[r²SCAN] Y2ScTe2 [P4/mbm], Hf substituting for Y, 1 in 12: substitution energy = 1.72 eV
[PET-OMat-S+D3(BJ) (machine-learned potential)] sodium iridium sulfide NaIrS₂ [P3̄m1, no. 164], (112̄0)-oriented surface, 9.1 Å film: surface energy = 1.46 J/m²
[LDA] scandium tin nitride Sc₆Sn₂N [Fm3̄m, no. 225], (111)-oriented surface, 10.3 Å film (remark: doubtful: it includes the strain energy of another functional's geometry): surface energy = 1.34 J/m²
[HLE17] SrHN (110) surface [I4mm, no. 107], 13.2 Å film: electron affinity = 1.35 eV
[HSE12s] ZnAlAsSe [R3m], (11-20) surface, 4.0 Å film: ionization potential = 6.36 eV
[GGA-PBEsol] lithium lanthanum iron oxide LiLa₂FeO₆ [R3̄, no. 148], vanadium-for-Fe substitution, 1 in 4 (remark: not the ground state): net spin moment of the cell = 9 μB, largest spin moment on one atom = 2.230 μB
[GGA-PBEsol] LaYZn₂In₂ intermetallic [P3̄m1, no. 164], (112̄0)-oriented surface, 7.0 Å film: density of states within about 0.2 eV of the Fermi level = 0.998 states/eV per atom
[GGA-PBEsol] Ba₂H₂O₂ClI [P3m1, no. 156], Se-for-Cl substitution, 1 in 4: net spin moment of the cell = 0.975 μB, largest spin moment on one atom = 0.386 μB
[GGA-PBEsol] lanthanum iridium copper arsenide La₂Ir₄CuAs₃ [P4̄m2, no. 115], neutral vacant As site (4-fold site), 40-atom cell: density of states within about 0.4 eV of the Fermi level = 0.504 states/eV per atom
[rVV10] hafnium tantalum selenide Hf₄TaSe₁₀ [P3̄m1, no. 164], neutral Hf-on-Se antisite defect (site 3 of 5), 45-atom cell, from the pure elements: defect formation energy = 3.92 eV
[HISS] ScNa₂O₆I (112̄0) surface [R3̄, no. 148], 5.5 Å film: theoretical band gap = 3.69 eV
[r2SCAN+rVV10] zirconium nickel germanide ZrNiGe [P4/nmm, no. 129]: energy of formation = -0.81 eV per atom
[SevenNet-l3i5 (machine-learned potential)] In₄Ni₄Co₄ZrHf₃ [P4̄3m, no. 215]: transverse speed of sound in a polycrystal = 1.777 km/s, elastic Debye temperature = 239.6 K
[MACE-MPA-0+D3(BJ) (machine-learned potential)] Li₂H₆S₃O [Cm, no. 8]: highest zone-centre vibration of the computed cell = 3701 cm⁻¹
[HSE] ZrPdNiSn intermetallic [F4̄3m, no. 216]: density of states within about 0.2 eV of the Fermi level = 0.331 states/eV per atom, mean Fermi velocity = 5.726 10⁵ m/s
[LDA] Ti₆CN₃ (100) surface [P2₁/m, no. 11], 8.0 Å film: work function = 3.21 eV
[optB88-vdW] Sr2Rh [Fm-3m], (311) surface, 10.9 Å film (remark: doubtful: it includes the strain energy of another functional's geometry): surface energy = 0.86 J/m²
[r²SCAN] Co₆Pd intermetallic [I4/mmm, no. 139], (100)-oriented surface, 3.8 Å film: density of states within about 0.2 eV of the Fermi level = 0.938 states/eV per atom, spin polarisation near the Fermi level = -68.21 %, largest spin moment on one atom = 2.157 μB
[r2SCAN+SOC] Ti2MnIr2NiAl2 [P-4m2], Pt substituting for Ni, 1 in 4: density of states within about 0.4 eV of the Fermi level = 0.365 states/eV per atom
[HSE] Cd₇S₃SeTe₃ [R3m, no. 160]: theoretical widest gap near the Fermi level = 0.738 eV, theoretical gap between filled and empty levels = 0.738 eV
[r2SCAN+rVV10] CdCoC2O6 [R-3]: largest spin moment on one atom = 2.662 μB
[r2SCAN+rVV10] Bi2Te3-type In₂Te₃ [R3̄m, no. 166], Ru-for-In substitution, 1 in 14: lattice constant a = 4.290 Å, lattice constant c = 29.48 Å, mean distance from the doped site to its 6 nearest neighbours = 2.668 Å, change in volume per atom = 1.603 %
[GGA-PBEsol] RhPt₈Pd₂ intermetallic [C2/m, no. 12], (100)-oriented surface, 20.3 Å film: work function = 5.12 eV
[PET-OMat-S (machine-learned potential)] cesium cadmium tin chloride Cs₂CdSnCl₆ [Fm3̄m, no. 225], S-for-Cl substitution, 1 in 18: substitution energy = 2.39 eV
[r²SCAN] GeSi₆C₆Sn [Cm, no. 8], neutral vacant Si site (site 5 of 6), 28-atom cell: density of states within about 0.4 eV of the Fermi level = 0.031 states/eV per atom
[HSE12] Co₂Pt₃NiCu₂ intermetallic [P1̄, no. 2]: density of states within about 0.4 eV of the Fermi level = 0.254 states/eV per atom, spin polarisation near the Fermi level = -15.17 %, largest spin moment on one atom = 2.260 μB
[v2-sregTM] Nb4GaC2P [P-6m2], (11-20) surface, 8.0 Å film: density of states within about 0.2 eV of the Fermi level = 0.646 states/eV per atom
[GGA-PBEsol] Cr₉Co₂Ir intermetallic [Immm, no. 71]: density of states within about 0.4 eV of the Fermi level = 1.168 states/eV per atom, spin polarisation near the Fermi level = -0.21 %, largest spin moment on one atom = 1.129 μB, energy of mixing from Cr3Ir and Cr3Co in the Immm structure = 0.682 meV/atom
[GGA-PBEsol] strontium nickel tungsten oxide Sr₂NiWO₆ [I4/m, no. 87], Cu-for-Ni substitution, 1 in 4 (remark: doubtful: the cell isn't fully relaxed): net spin moment of the cell = 5.005 μB, largest spin moment on one atom = 1.566 μB
[GGA-PBEsol] PtAu intermetallic [Cmmm, no. 65], (100)-oriented surface, 8.3 Å film: work function = 5.16 eV
[HSE] Zr6FeSi2 [P31m], Zn substituting for Si, 1 in 6: density of states within about 0.4 eV of the Fermi level = 0.770 states/eV per atom
[LDA] iron boride FeB [Cmcm, no. 63]: density of states within about 0.4 eV of the Fermi level = 0.857 states/eV per atom, spin polarisation near the Fermi level = -51.37 %, largest spin moment on one atom = 1.050 μB [lab value: FeB (Pnma): ordered moment 1.1 μB (for Fe, 4 K, magnetisation)]